Computed values

[DFT-LDA] KNb3O8 [Cmcm], compare: mixture: DFT-LDA atomic volume = 14.37 Å³ per atom, formation energy in the local density approximation = -2.911 eV/atom; vs experiment: volume 14.91 Å³/atom (diffraction)
[DFT-LDA] Ac2CsCuSe4 [Cmcm], compare: mixture: DFT-LDA atomic volume = 30.34 Å³ per atom, formation energy in the local density approximation = -1.562 eV/atom
[DFT-LDA] Rb2Sc2Se5Sn [P21/m], compare: mixture: DFT-LDA atomic volume = 28.94 Å³ per atom, formation energy in the local density approximation = -1.364 eV/atom
[DFT-LDA] AlBaLaO4 [I4mm], compare: structure: DFT-LDA atomic volume = 12.97 Å³ per atom, formation energy in the local density approximation = -3.438 eV/atom
[DFT-LDA] NNbTe [P4/nmm], compare: mixture: DFT-LDA atomic volume = 17.75 Å³ per atom, formation energy in the local density approximation = -0.774 eV/atom, largest atomic magnetic moment in the local density approximation = 0.00 Bohr magnetons
[DFT-LDA] B10Cr7 [Cmmm], compare: elements: DFT-LDA atomic volume = 7.52 Å³ per atom, formation energy in the local density approximation = -0.500 eV/atom, largest atomic magnetic moment in the local density approximation = 0.00 Bohr magnetons
[DFT-LDA] CaNb2N2 [R-3m], compare: mixture: DFT-LDA atomic volume = 13.08 Å³ per atom, formation energy in the local density approximation = -1.257 eV/atom
[DFT-LDA] LuSe2Tl [R-3m], compare: elements: DFT-LDA atomic volume = 25.73 Å³ per atom, formation energy in the local density approximation = -1.301 eV/atom
[DFT-LDA] Co4ZnAl3 [Im-3m], compare: mixture: DFT-LDA atomic volume = 10.89 Å³ per atom, formation energy in the local density approximation = -0.529 eV/atom
[DFT-LDA] Li2O [Fm-3m], compare: elements: DFT-LDA atomic volume = 7.56 Å³ per atom, formation energy in the local density approximation = -2.096 eV/atom; vs experiment: volume 8.19 Å³/atom (diffraction), formation enthalpy -143.1 kcal/mol (298.15 K)
[DFT-LDA] Zn2BeCrN4 [I-4], compare: mixture: DFT-LDA atomic volume = 9.70 Å³ per atom, formation energy in the local density approximation = -0.590 eV/atom
[DFT-LDA] C2TiW [P63/mmc], compare: mixture: DFT-LDA atomic volume = 9.76 Å³ per atom, formation energy in the local density approximation = -0.627 eV/atom